Computed values

r2SCAN predicts that orthorhombic CrOCl in No. 59 has a bulk modulus K of 37 GPa. In experiments on it, the bulk modulus is 29 GPa (orthorhombic FeOCl-type layered ambient phase, single crystal, single-crystal x-ray diffraction in diamond anvil cell).

r²SCAN+rVV10 predicts that monoclinic CeMoO₄Cl in No. 7 has a cohesive energy of 6.06 eV per atom.